Calculated properties

crystal & space group & system & method & remark & result & observed \\
\hline
W & No. 229 & (111) surface plane, 7.4 Å film & revPBE & doubtful: it includes the strain energy of another functional's geometry & surface energy γ 3.60 J m-2 & W (Im-3m): mean surface energy 2.8 J/m² (crystal-vapor) \\
Ge3Si3N8 & No. 5 & neutral N vacancy (site 3 of 4), 28-atom cell, from the pure elements & PBE & doubtful: it includes the strain energy of another functional's geometry & formation energy 3.85 eV & - \\
TiAu2 & - & (001) film, about 13 Å thick & PBEsol & doubtful: the cells may be in different spin or electronic states, so their differences needn't come from the stated change & net magnetization 0.01 μB per atom & - \\
Ba2SrSi6 & No. 2 & - & PBEsol & - & a 4.020 angstrom; b 5.138 angstrom; c-axis length 10.59 angstrom & - \\
wurtzite GaP & P63mc & - & HSE03 & - & calculated widest DOS gap near the Fermi level EF 1.947 eV; calculated energy separation between the highest filled and lowest empty states 1.947 eV & GaP (P63mc): band gap 2.19 eV (nanostructure, film, 10 K, photoluminescence excitation) \\
Ag3Al4 & No. 139 & - & r2SCAN+rVV10 & - & DOS within ~0.4 eV of EF 0.287 states/eV per atom & - \\
W3S4Se2 & P3m1 & Br substituting for S (site 2 of 4), 1 in 16 & PBE+D3(BJ) & - & a 3.199 angstrom; c-axis length 18.56 angstrom; doped-site bond distance d_avg, averaged over the 3 nearest neighbours 2.641 angstrom; relative variation of the volume per atom 0.681 % & - \\
hcp Y & P63/mmc & (10-11) surface, 5.4 Å film & PBEsol & - & surface energy γ 1.04 J m-2 & - \\
WC-type WN & - & Nb substitutional on W, 1 in 18 & LDA & - & DOS within ~0.4 eV of EF 0.510 states/eV per atom & - \\
AuPdSn2 & P-3m1 & (11-20) surface, 8.5 Å film & PBE & - & average nearest-neighbor distance ⟨dNN⟩ 2.747 angstrom; extent of the slab's atomic coordinates along the surface normal 6.364 angstrom; minimum nearest-neighbour distance 2.682 angstrom & - \\
ZnSiO3 & No. 12 & (100) surface plane, 5.9 Å film & HSE06@PBE & - & conduction band minimum below the vacuum level 3.83 eV & - \\
body-centered tetragonal In & - & (100) surface plane, 5.0 Å film & rev-vdW-DF2 & doubtful & DOS within ~0.2 eV of EF 0.602 states/eV per atom & - \\
Al2SbAs & No. 115 & - & RPBE+D3 & - & volume 26.3 Å³ per atom & - \\
Zr2SSeTe2 & P3m1 & Br substituting for Te (site 1 of 2), 1 in 8 & LDA & doubtful: it includes the strain energy of another functional's geometry & substitution energy -1.53 eV & - \\
InAlSe3 & No. 161 & neutral In vacancy, 30-atom cell, from the pure elements & r2SCAN & doubtful: it includes the strain energy of another functional's geometry & formation energy 4.58 eV & - \\
Hf2ZrSe6 & No. 12 & neutral antisite Zr on the Hf sublattice, 27-atom cell, from the pure elements & LDA & doubtful: it includes the strain energy of another functional's geometry & formation energy -0.14 eV & - \\
rock-salt BaO & - & (001) surface plane, 8.4 Å film & RPBE & - & conduction band minimum below the vacuum level 1.17 eV & BaO (Fm-3m): electron affinity 1 eV \\
Pt3Au & Pm-3m & (111) surface, 9.3 Å film & PBEsol & doubtful: it includes the strain energy of another functional's geometry & surface energy γ 1.68 J m-2 & - \\
SnGe4STe4 & R3m & - & rVV10 & - & calculated widest DOS gap near the Fermi level EF 0.638 eV; calculated energy separation between the highest filled and lowest empty states 0.638 eV & - \\
HfCl4 & P-1 & - & PBE+D3(BJ) & - & a 6.175 angstrom; b 6.306 angstrom; c-axis length 7.388 angstrom & - \\
HfWC & No. 156 & - & LDA & doubtful: it includes the strain energy of another functional's geometry & ΔEf -0.45 eV/atom & - \\
ZrGe3O8 & Immm & Nb substituting for Ge (site 2 of 2), 1 in 6 & r2SCAN & - & net spin magnetic moment per cell 0.958 Bohr magnetons; largest local spin magnetic moment μ_spin 0.693 Bohr magnetons & - \\
Ga2PSb & - & (11-20)-oriented slab, about 8 Å thick, with As for the outermost Sb & HSEsol & - & calculated VBM–CBM gap 1.81 eV & - \\
Zn2AsBr & No. 160 & - & PBE+D3(BJ) & - & calculated VBM–CBM gap 0.00 eV & - \\
ZrSnS4 & No. 156 & - & HSE06 & - & calculated widest DOS gap near the Fermi level EF 1.702 eV; calculated energy separation between the highest filled and lowest empty states 1.702 eV & - \\
FeNiSi2 & P21 & - & PBE & doubtful & isotropic shear modulus μ (Hill approximation) 111.1 GPa; E_VRH 282.8 GPa; ν_VRH 0.273; polycrystalline P-wave velocity 7.470 km s⁻¹; polycrystalline transverse sound velocity 4.174 km s⁻¹; Debye temperature ΘD from the average sound velocity 619.9 K & - \\
PtPdGe2 & No. 31 & (100) surface plane, 3.6 Å film & PBE & doubtful: it includes the strain energy of another functional's geometry & surface energy γ 0.84 J m-2 & - \\
CoNi2Si6 & No. 71 & (001) surface plane, 17.1 Å film & r2SCAN & - & DOS within ~0.2 eV of EF 0.155 states/eV per atom & - \\
PtPdTe4 & P21/c & (010) surface, 9.9 Å film & LAK & doubtful: it includes the strain energy of another functional's geometry & surface energy γ -0.02 J m-2 & - \\
PbSn2C3 & No. 156 & - & WC & - & calculated widest DOS gap near the Fermi level EF 0.227 eV; calculated energy separation between the highest filled and lowest empty states 0.227 eV & - \\
SbVS4 & P-6m2 & - & PBE+D3(BJ) & - & a 3.346 angstrom; c-axis length 11.93 angstrom & - \\
rock-salt TiN & - & (001) surface plane, 8.4 Å film & PBEsol & - & E_vac − EF 2.82 eV & TiN (Fm-3m): work function 3.74 eV (approximate value) \\